Simulation summary

[r2SCAN] AgLa2O6Ru [Pnnm, #58]: magnetization M = 0.00 μB per atom
[r2SCAN+rVV10] Ba2Sb [I4/mmm, #139]: cell volume per atom = 42.6 Å³ per atom
[r2SCAN] CoIrOs2Re4 [Amm2, #38]: crystal density = 20.63 g/cm³, energy above the convex hull of competing phases = 21 meV/atom, crystal binding energy relative to isolated atoms = 7.42 eV per atom, density of states at the Fermi energy = 0.34 per eV per atom
[r2SCAN] Lu4Zr3O12 [P-1]: cell volume per atom = 12.7 Å³ per atom
[r2SCAN] AlNi4Si [P-6, #174]: E_f = -0.47 eV per atom
[r2SCAN] Mn2O9Ta2 [P1, #1]: E_f = -2.55 eV per atom
[r2SCAN] CaLaNi10 [P6/mmm, #191]: crystal density = 7.74 g/cm³, energy above the convex hull of competing phases = -3 meV/atom, crystal binding energy relative to isolated atoms = 4.54 eV per atom, density of states at the Fermi energy = 0.76 per eV per atom
[HSE06] cobalt dibromide (CoBr2) [P-3m1, #164]: theoretical band gap Eg = 3.50 eV; vs observed: CoBr2 (P-3m1): band gap = 3.0 eV (film, 1 layer, scanning tunnelling spectroscopy)
[r2SCAN] AuSbSc [F-43m, #216]: E_f = -0.63 eV per atom
[r2SCAN+D3] CaGd2S2Te2 [R-3m, #166]: magnetization M = 0.00 μB per atom
[HSE06] Ba2In2O5 [Ima2]: theoretical band gap Eg = 2.19 eV; vs observed: optical gap = 2.94 eV (at an unstated temperature, by diffuse reflectance spectroscopy, on a polycrystal)
[r2SCAN+rVV10] Cs3I4Rb [Pm-3m, #221]: modulus of rigidity (G) = 5 GPa, elastic modulus = 13 GPa
[r2SCAN] AgBiHf2O6 [Pmc21]: cell volume per atom = 13.1 Å³ per atom
[r2SCAN] BOs2Si [Pnma, #62]: E_f = -0.18 eV per atom
[rev-vdW-DF2] rubidium perchlorate (RbClO4) [I-42m, #121]: magnetization M = 0.00 μB per atom
[DD-RSH-CAM with spin-orbit coupling] Br6CsLiZn2 [I4/mcm, #140]: theoretical band gap Eg = 7.30 eV
[r2SCAN] HPd3Tm [P63/mmc, #194]: cell volume per atom = 14.2 Å³ per atom
[r2SCAN+rVV10] AcBr6Cs3 [R-3c, #167]: cell volume per atom = 45.9 Å³ per atom
[rev-vdW-DF2] LuOCl [Pmmn]: crystal density = 5.99 g/cm³, energy above the convex hull of competing phases = 60 meV/atom
[HSE06] Cs2Hf2O5 [C2/m]: theoretical band gap Eg = 5.39 eV
[PBE] magnesium scandium selenide spinel: crystal density = 4.03 g/cm³, energy above the convex hull of competing phases = 4 meV/atom, crystal binding energy relative to isolated atoms = 4.47 eV per atom
[r2SCAN] RuCu2H6 [Fm-3m]: net Bader charge of hydrogen = -0.21 e
[r2SCAN] Ba2ZrTcO6 [I4/mcm]: cell volume per atom = 14.0 Å³ per atom
[r2SCAN+D4 with independent particles and HSE06's gap, where absorption reaches 1 per μm] GeSeS [Pm], gap: HSE06, wavelength: 589, thickness: 500: threshold energy hν for an absorption coefficient of 1 per micron = 2.04 eV
[r2SCAN+U] Bi2CoO5 [Cmc21]: crystal density = 7.81 g/cm³, energy above the convex hull of competing phases = 95 meV/atom
[r2SCAN] CFeGaMn2 [C2/m, #12]: cell volume per atom = 12.2 Å³ per atom
[HSE06] terlinguaite (ClHg2O): theoretical band gap Eg = 2.75 eV
[r2SCAN] lanthanum triiodide (LaI3) [Cmcm, #63]: cell volume per atom = 41.5 Å³ per atom
[r2SCAN] As2CoFeTi2 [Immm, #71]: cell volume per atom = 14.2 Å³ per atom
[r2SCAN] FeMn2 [P-3m1, #164]: theoretical band gap Eg = 0.00 eV
[r2SCAN+rVV10] LaRhSi [P4/nmm, #129]: crystal density = 7.13 g/cm³, energy above the convex hull of competing phases = 43 meV/atom, crystal binding energy relative to isolated atoms = 5.95 eV per atom, density of states at the Fermi energy = 0.58 per eV per atom
[HSE06] dolomite CaMg(CO3)2 [R-3]: cell volume per atom = 10.7 Å³ per atom; vs observed: volume = 10.67 Å³/atom (diffraction)